[GGA-PBEsol] rhombohedral ScTaC₂ (#166): volume = 11 Å³/atom
[PET-OMat-S+D3(BJ) (machine-learned potential)] Al2S3 (Cc): volume = 21 Å³/atom
[GGA-PBE] CoAgSn2 (Pmn21): volume = 20 Å³/atom
[MACE-MPA-0 (machine-learned potential)] trigonal Zn₃S₂Se (#156): volume = 21 Å³/atom
[SevenNet-0 (machine-learned potential)] hexagonal close-packed Pt: volume = 16 Å³/atom; vs observed: Pt (Fm-3m): volume = 15.09 Å³/atom (diffraction)
[r²SCAN] ilmenite-type MgGeO₃ (#148): volume = 10 Å³/atom; vs observed: volume = 9.67 Å³/atom (diffraction)
[optB88-vdW] orthorhombic Pd₃AlPb₂Br₂ (#44): volume = 26 Å³/atom
[GGA-PBE] trigonal KAuSeO₆ (#149), at 4 GPa: volume = 14 Å³/atom
[GFN1-xTB (tight binding)] face-centered cubic Cu: volume = 14 Å³/atom; vs observed: volume = 11.49 Å³/atom (180 K, diffraction)
[MACE-MPA-0 (machine-learned potential)] tetragonal LiBiPb₂O₆ (#123): volume = 15 Å³/atom
[PET-OMat-S (machine-learned potential)] Pt6GeSi2 (P-6), -2% uniaxial strain along [0001]: volume = 15 Å³/atom
[PET-MAD-S 1.6 (machine-learned potential)] orthorhombic tridymite (SiO2) (C2221), +1.2% biaxial strain in the (001) plane: volume = 15 Å³/atom; vs observed: unstrained SiO2 (C2221): volume = 15.08 Å³/atom (diffraction)
[GGA-PBE] rhombohedral MgZrO₃ (#161) (remark: doubtful): volume = 12 Å³/atom
[GGA-PBEsol] Na3As-type Li₃P: volume = 15 Å³/atom; vs observed: volume = 14.63 Å³/atom (167 K, diffraction)
[GGA-PBEsol] In5GaP6 (P3m1), -0.75% uniaxial strain along [0001]: volume = 24 Å³/atom
[PET-OMAD-S (machine-learned potential)] monoclinic Zn₆S₅Te (#8), -1% uniaxial strain along [100]: volume = 20 Å³/atom